compound; symmetry; case; method; V/N [Å³/atom]; experiment
AlO4P; Pna21; -; r²SCAN+rVV10; 16.4; AlO4P (P3121): volume 12.86 Å³/atom (diffraction)
O3PbRh; Pnma; -; DFT (PBEsol); 13.6; -
Cu3Mo; P-1; -; r2SCAN meta-GGA; 12.7; -
AlCrPtSe4; P-4m2; -; r²SCAN+rVV10; 22.6; -
BeCMn2; R-3m; -; r2SCAN meta-GGA; 10.1; -
Ge2S6Te; C2; -; r²SCAN+rVV10; 25.8; -
LiS3Zr2; C2/m; NSP calculation; r2SCAN meta-GGA; 17.5; -
CoNi; P-6m2; -; r2SCAN meta-GGA; 10.6; -
Lu2Ge2O7; P41212; -; r2SCAN meta-GGA; 12.7; volume 12.43 Å³/atom (diffraction)
CaPdSn; Pnma; -; r2SCAN meta-GGA; 22.7; -
Au3P3Ru; P-31m; -; r²SCAN+rVV10; 16.1; -
AlPSc; P21/c; -; r²SCAN+rVV10; 18.1; -
Ga2GeSi2Te3; P-3m1; -; optB86b-vdW; 27.2; -
CoO3Ti; R3c; -; r²SCAN+U; 10.3; CoO3Ti (R-3): volume 10.31 Å³/atom (diffraction)
Lu4O5; Cc; -; r2SCAN meta-GGA; 15.5; -
Fe2Mg2Se5; C2/m; -; r2SCAN meta-GGA; 21.2; -